Calculated properties

compound	space group	system	functional	result	measured
bulk Janus 3R-MoSSe	-	-	PBE+D3(BJ)	lattice parameter a 3.217 angstrom; cell parameter along the c axis 18.48 angstrom; density 6.227 g/cm³; mean nearest-neighbour distance 2.444 angstrom; average distance between Se and its 3 nearest neighbours 2.523 angstrom	-
W2S3Se	P3m1	-	GFN1-xTB (tight binding)	cell volume per atom 17.4 Å³/atom	-
zinc-blende GaP	F-43m	-	revPBE	hole effective mass (harmonic mean over directions) 0.221 m0	hole mass = 0.67 m_e (300 K)
BiLiS2	P4/mmm	-	r²SCAN	cell volume per atom 21.5 Å³/atom	-
SnSe2	-	freestanding sheet, two stacked monolayers, same orientation, selenium above deeper-lying selenium	r2SCAN+D3(BJ)	E_vac − E_CBM 5.28 eV	-
VNbTa2C4	P-6m2	(1,1) superlattice	AM05	calculated energy band gap 0.00 eV	-
GaAlP2	P-4m2	(4,4) superlattice	GGA-PBE	cell volume per atom 20.9 Å³/atom	-
melonite (NiTe2)	-	-	AM05	electronic density of states near the Fermi level (within about 0.4 eV) 0.556 states/eV per atom	-
BiNa2SbS3Te	Cm	(1,1) superlattice	LDA	hole effective mass (harmonic mean over directions) 0.542 m0	-
Ge2STe	Pmc21	-	rVV10	heat of formation -0.21 eV/atom	-
hcp Cd	-	-	LDA	cell volume per atom 19.8 Å³/atom	volume = 21.59 Å³/atom (diffraction)
Cs2IBr	Pmma	(4,4) superlattice	PET-OMat-S (machine-learned potential)	cell volume per atom 46.9 Å³/atom	-